Q: What does r2SCAN+rVV10 give for 2H-TaS₂ (space group P6₃/mmc, hexagonal) (nonmagnetic calculation)?
A: The average volume per atom is 19.7 Å³/atom.
When TaS2 (P63/mmc) is measured, the volume is 19.18 Å³/atom (diffraction).

Task: estimate the r²SCAN result for orthorhombic In₂VO₄(PO₄) (space group Amm2, orthorhombic).
Answer: average volume per atom 12.8 Å³/atom

Task: estimate the r²SCAN result for monoclinic Ho₂SiO₅ (space group P2₁/c, monoclinic).
Answer: average volume per atom 12.3 Å³/atom
In the lab, it shows a volume of 12.47 Å³/atom (diffraction).

Task: estimate the r2SCAN+rVV10 result for triclinic Zn₂V₂O₇ (zinc vanadium oxide) (space group P1̄, triclinic) (nonmagnetic calculation).
Answer: average volume per atom 12.2 Å³/atom
When Zn2V2O7 (C2/m) is measured, the volume is 12.71 Å³/atom (diffraction).

Task: estimate the r²SCAN result for orthorhombic Ta₃Si₂B₄ (space group Immm, orthorhombic).
Answer: average volume per atom 10.8 Å³/atom

Task: estimate the r²SCAN result for orthorhombic CuV₂O₅ (copper vanadium oxide) (space group Pmmn, orthorhombic).
Answer: average volume per atom 13.5 Å³/atom

Q: What does r²SCAN give for hexagonal Co₃Ru intermetallic (space group P6̄m2, hexagonal)?
A: The average volume per atom is 11.6 Å³/atom.

Task: estimate the r²SCAN result for BaV2O6 (space group Pbcn).
Answer: average volume per atom 14.9 Å³/atom